DFT-PBEsol gives fcc copper a density of states at the Fermi level of 0.312 states/eV per atom and a mean Fermi velocity of 10.70 10⁵ m/s.
DFT (LDA) gives NbMoS3Se (P3m1) (+3.6% biaxial strain in the (0001) plane) a density of states within about 0.2 eV of the Fermi level of 0.483 states/eV per atom.
DFT-PBEsol gives Cs₂HgO₂ (I4/mmm) (-1% isotropic strain within the (001) plane) a volume of 28.0 Å³ per atom. In experiments on unstrained Cs2HgO2 (I4/mmm), the volume is 27.46 Å³/atom (diffraction).
SevenNet-l3i5 (machine-learned potential) gives CdZn₃S₂Se₂ (P3m1) (-2.4% isotropic strain within the (0001) plane) a volume of 22.6 Å³ per atom.
DFT-r2SCAN gives CuInSnO₄ (Pmc2₁) (7.5 GPa) a density of states within about 0.4 eV of the Fermi level of 0.170 states/eV per atom.
DFT-PBE gives wurtzite InAs (P63mc) (at 2 GPa) a change in volume of -3.716 %.
DFT-PBEsol predicts that YScN₂ (P4/mmm) has a formation energy of -1.91 eV per atom.
DFT-HSE06 gives ScYSi2O7 (C2) a calculated band gap of 6.61 eV.
PET-OMat-S+D3(BJ) (machine-learned potential) predicts that CuPt-ordered InGaP2 (R3m) (remark: without LO-TO splitting) has a highest zone-center phonon of 354 cm⁻¹. Measurements on InGaP2 (alloy, F-43m) find a highest zone-centre phonon of 372 cm⁻¹ (infrared transmission).
mBJ gives Sc₂GeSiO₇ (Cm) (remark: doubtful) a hole mass (harmonic mean over directions) of 3.284 m_e.
DFT-r2SCAN gives Cd7Sn (P4/mmm) (+3% shear strain between [001] and [100]) a mean distance to the nearest neighbour of 3.103 Å, a shortest distance from Sn to its first shell of neighbours of 3.162 Å and a longest distance from Sn to its first shell of neighbours of 3.304 Å.
PET-OMat-S (machine-learned potential) predicts that PdFe₂ (Fmmm) has a volume of 13.2 Å³ per atom.
DFT-PBE predicts that InPS₄ (I4̄) has a lattice constant a of 5.849 Å, a lattice constant c of 9.144 Å, a density of 2.910 g/cm³, a mean distance to the nearest neighbour of 2.137 Å, a shortest distance from P to its first shell of neighbours of 2.060 Å and a longest distance from P to its first shell of neighbours of 2.060 Å. As measured, it has a = 5.623, c = 9.058 Å (diffraction) and a density of 3.16 g/cm³ (tetragonal).
DFT (LDA) gives Heusler Ni₂MnSn (+1.6% biaxial strain in (111), no Poisson relaxation) a density of states within about 0.2 eV of the Fermi level of 0.703 states/eV per atom, a mean Fermi velocity of 4.051 10⁵ m/s, a spin polarisation near the Fermi level of -30.48 %, a largest spin moment on one atom of 3.275 μB, an energy relative to the unstrained cell of 8.121 meV/atom and a mean in-plane stress, positive in tension of 6.266 GPa.
DFT-PBE gives indium metal (Im3̄m) (remark: doubtful: the k-mesh, or the interpolation on it, may be too coarse) a density of states within about 0.2 eV of the Fermi level of 0.474 states/eV per atom and a mean Fermi velocity of 14.34 10⁵ m/s.
PW91 predicts that InMnO₃ (P6₃/mmc) has a magnetic moment of 0.80 μB per atom.
DFT-PBEsol gives CoNiSe₂ (P3̄m1) a formation energy of -0.26 eV per atom.
DFT-PBEsol gives GaAlO3 (Cm) (-1% biaxial strain in the (001) plane) an energy relative to the unstrained cell of 2.304 meV/atom and a mean in-plane stress, positive in tension of -3.495 GPa.
PET-MAD-S 1.6 (machine-learned potential) gives GePb₂C₂Sn (P3m1) a lowest optical phonon at the zone centre (negative if imaginary) of 32.17 cm⁻¹.
DFT-PBEsol predicts that Ga₇AlP₃As₅ (Cm) (-0.8% isotropic strain within the (001) plane) has a lattice constant a of 12.98 Å, a lattice constant b of 3.915 Å, a lattice constant c of 13.73 Å, a density of 4.745 g/cm³, a mean distance to the nearest neighbour of 2.384 Å and a shortest distance from As to its first shell of neighbours of 2.418 Å.
PBE+D3(BJ) gives Sb₄SSe₂Te₃ (Cm) (-1% isotropic strain within the (001) plane) a lattice constant a of 19.20 Å, a lattice constant b of 4.081 Å, a lattice constant c of 7.192 Å, a density of 6.291 g/cm³, a mean distance to the nearest neighbour of 2.899 Å and a shortest distance from Se to its first shell of neighbours of 2.798 Å.
DFT (LDA) gives SiGe₇ (P4̄3m) (+0.8% isotropic strain within the (111) plane) (remark: without LO-TO splitting) a highest zone-center phonon of 386 cm⁻¹.
PET-OMAD-S (machine-learned potential) gives rock-salt RbH (Fm-3m) a volume of 26.1 Å³ per atom. As measured, RbH (Fm-3m) has a volume of 27.35 Å³/atom (298 K, diffraction).
DFT-PBE predicts that copper diphosphide (P2₁/c) (+0.5% isotropic strain within the (010) plane) (remark: doubtful) has a strain normal to the (010) plane of -0.444 %.
DFT-PBEsol gives Cu3Au-type TiPt₃ (remark: without LO-TO splitting) a highest zone-center phonon of 178 cm⁻¹.
DFT (LDA) predicts that AuMn₂NiO₄ (Pmmm) has a magnetic moment of 1.09 μB per atom.
HSE06@PBE predicts that a sheet of In6TeS2Se3 (-1.2% biaxial strain in its plane) has a calculated smallest direct gap of 2.443 eV.
DFT (LDA) gives W₃Mo₃Co₇ (R3m) (fixed Nb₃Mo₃Co₇ cell) a mean distance to the nearest neighbour of 2.454 Å and a mean distance from the W site to its first shell of neighbours of 2.776 Å.
DFT-PBEsol predicts that Cd2HgZnTe4 (Cm) has a formation energy of -0.23 eV per atom.
DFT-r2SCAN predicts that Ca2H3NO6 (P-62m) has a formation energy of -1.69 eV per atom.
DFT-r2SCAN predicts that a sheet of SnO has an ionization energy of 5.79 eV.
DFT-PBE predicts that Ge₃SiO₈ (P2) has a lattice constant a of 4.309 Å, a lattice constant b of 5.331 Å, a lattice constant c of 4.760 Å, a density of 5.680 g/cm³, a mean distance to the nearest neighbour of 1.841 Å and a β of the conventional cell of 90.73 °.